Al1 As1 In1 Sb1 (space group Pmm2) was studied in PBEsol, where its lowest zone-center optical phonon frequency (negative if imaginary) equals 32.09 cm^-1.

Cs3 P1 S3 (space group R3m) (+0.75% [11̄00] uniaxial strain) was studied in r2SCAN, where its average volume per atom equals 34.5 A^3/atom.

In3 Sb1 Te2 (space group Immm) was studied in PET-OMAD-S (machine-learned potential), where its average volume per atom equals 28.4 A^3/atom.

S1 Te1 Ti1 (space group R3̄m) was studied in HSE06+D3(BJ), where its lowest zone-center optical phonon frequency (negative if imaginary) equals 33.60 cm^-1.

Within PBEsol on HSE06 bands + spin-orbit coupling, SrZn2As2 (space group P-3m1) is found to have a spherically averaged electron mobility μ_n (300 K) of 309.8 cm²/(V s), an electron mobility perpendicular to the c axis at 300 K of 459.4 cm²/(V s), a 300 K electron mobility along the crystallographic c-axis of 10.57 cm²/(V s), an isotropically averaged hole mobility (T = 300 K) of 266.8 cm²/(V s), a 300 K ab-plane hole mobility μ_h of 329.2 cm²/(V s) and a hole mobility parallel to c at T = 300 K of 142.1 cm²/(V s).

Within HLE16, Cu2 Hf1 Se5 Sr2 (space group C2/m) is found to have a hole effective mass (harmonic mean over directions) of 0.639 m_0.

Al4 In1 P3 Se3 (space group Pmm2) was studied in RS-DDH, where its theoretical lowest direct bandgap equals 2.304 eV.

Within r2SCAN, Zr3NiCu2Al3 (space group P-62m) is found to have an electron-phonon resistivity at 300 K of 58.6 micro-ohm cm.

Within r2SCAN, Ga6 N8 Si1 Zn1 (space group P4̄2m) is found to have a heat of formation of -0.67 eV per atom.

In the lab, PtS2 (P-3m1) shows a highest zone-centre phonon of 343 cm⁻¹ (film, Raman). 1T-PtS₂ (space group P3̄m1) (+3% isotropic strain within the (101̄0) plane) was studied in SevenNet-l3i5+D3(BJ) (machine-learned potential) (remark: without LO-TO splitting), where its highest-frequency Γ mode without LO–TO splitting equals 293 cm^-1.

Hf1 O6 Si1 Sn2 (space group R3) (-1% isotropic strain within the (0001) plane) was studied in HSE06, where its theoretical lowest direct bandgap equals 4.207 eV.

NiAs-type AlAs (space group P6₃/mmc) was studied in optB88-vdW, where its lowest zone-center optical phonon frequency (negative if imaginary) equals 129.3 cm^-1.